Formula	Symmetry	Case	Theory	Volume [Å³ per atom]	measured
fluorite TiO$_{2}$	-	-	PBEsol	9.1	TiO2 (P42/mnm): volume = 10.41 Å³/atom (diffraction)
In3Ga2AlN6	Cm	at 4 GPa	SevenNet-l3i5 (machine-learned potential)	13.3	-